{"compound": "HgMnSSe", "space_group": "R3m", "method": "r²SCAN", "net moment [μB per atom]": 0.74}
{"compound": "Cr5FeSe3Te3", "space_group": "P3m1", "system": "-1.5% biaxial strain in the (0001) plane, other dimensions held", "method": "GGA-PBEsol", "net moment [μB per atom]": 1.43}
{"compound": "Rb2AgCrF6", "space_group": "Fm-3m", "system": "-3% uniaxial strain along [110]", "method": "GGA-PBE", "net moment [μB per atom]": 0.30}
{"compound": "CoCuAl", "space_group": "F-43m", "system": "+1% biaxial strain in the (111) plane", "method": "GGA-PBE", "net moment [μB per atom]": 0.23}
{"compound": "HfTi2VO8", "space_group": "Pmmm", "method": "GGA-PBE", "net moment [μB per atom]": 0.08}
{"compound": "Cd4MnS5", "space_group": "R3m", "system": "-3% biaxial strain in the (0001) plane, other dimensions held", "method": "LDA+U", "net moment [μB per atom]": 0.50}
{"compound": "KCoF3", "space_group": "P4/mmm", "method": "HSE03", "net moment [μB per atom]": 0.00}
{"compound": "PdCoPt3Ni3", "space_group": "Pmm2", "method": "GGA-PBE", "net moment [μB per atom]": 0.70}
{"compound": "Sr2Hg3Mn7O14", "space_group": "C2/m", "method": "PBE+U", "net moment [μB per atom]": 1.04}
{"compound": "MnCoNi6", "space_group": "P4/mmm", "system": "+0.8% biaxial strain in the (001) plane", "method": "DFT-LDA", "net moment [μB per atom]": 1.07}
{"compound": "Mn3Co20C6", "space_group": "Fm-3m", "method": "GGA-PBE", "net moment [μB per atom]": 0.94}
{"compound": "MnFe2CoNi8", "space_group": "C2/m", "system": "-1% uniaxial strain along [100]", "method": "RPBE", "net moment [μB per atom]": 1.30}
{"compound": "MnZnS2", "space_group": "P-3m1", "system": "on the lattice of MnZnSe2", "method": "GGA-PBE", "net moment [μB per atom]": 1.25}
{"compound": "NiFe", "space_group": "R-3m", "system": "-1% uniaxial strain along [0001]", "method": "GGA-PBE", "net moment [μB per atom]": 1.60, "experimental value": "unstrained Fe0.5Ni0.5 (alloy, Fm-3m): saturation moment per atom = 1.69 μB (experimental value quoted from Swartzendruber et al.)"}
{"compound": "Y2MnAsO7", "space_group": "Imma", "method": "PBE+U", "net moment [μB per atom]": 0.36}
{"compound": "Ni4MnGeO8", "space_group": "F-43m", "method": "PBE+U", "net moment [μB per atom]": 0.79}
{"compound": "L12 NiPt3", "space_group": "Pm-3m", "system": "-2.4% biaxial strain in the (110) plane", "method": "GGA-PBE", "net moment [μB per atom]": 0.00}
{"compound": "CoFe", "space_group": "Pm-3m", "method": "DFT-LDA", "net moment [μB per atom]": 2.16, "experimental value": "saturation moment per atom = 2.42 μB (ordered alloy)"}
{"compound": "MnRu2Si", "space_group": "Fm-3m", "system": "on the lattice of MnCo2Si", "method": "GGA-PBE", "net moment [μB per atom]": 0.72}
{"compound": "Fe4Co", "space_group": "I4/mmm", "method": "GGA-PBEsol", "net moment [μB per atom]": 2.29}
{"compound": "CoPd", "space_group": "P4/mmm", "method": "SCAN", "net moment [μB per atom]": 1.16, "experimental value": "CoPd (phase not stated): saturation moment per atom = 1.16 μB"}
{"compound": "ErS", "space_group": "Fm-3m", "system": "+1.2% uniaxial strain along [001]", "method": "WC", "remark": "not the ground state", "net moment [μB per atom]": 1.10}
{"compound": "NaCrO2", "space_group": "C2/m", "system": "on the lattice of CuCrO2", "method": "r²SCAN", "net moment [μB per atom]": 0.00}
{"compound": "FeNiV2O8", "space_group": "C2/m", "method": "r²SCAN", "net moment [μB per atom]": 0.50}
{"compound": "Gd3MoC7", "space_group": "Cmcm", "method": "PBE+U", "net moment [μB per atom]": 2.00}
{"compound": "alpha-quartz-type FePO4", "method": "DFT-LDA", "remark": "not the ground state", "net moment [μB per atom]": 0.83}
{"compound": "WVS4", "space_group": "P-6m2", "method": "r²SCAN", "net moment [μB per atom]": 0.16}
{"compound": "MgFe10ZnO16", "space_group": "Cm", "method": "r²SCAN", "net moment [μB per atom]": 0.00}
{"compound": "La2NiTiO6", "space_group": "Fm-3m", "method": "GGA-PBEsol", "net moment [μB per atom]": 0.20}
{"compound": "ilmenite-type MnSnO3", "system": "at 9 GPa", "method": "PBE0", "net moment [μB per atom]": 0.00}
{"compound": "MoCo", "space_group": "R-3m", "method": "GGA-PBEsol", "net moment [μB per atom]": 0.00}
{"compound": "Co2RuO4", "space_group": "Imma", "system": "+1% uniaxial strain along [010]", "method": "GGA-PBE", "net moment [μB per atom]": 0.38}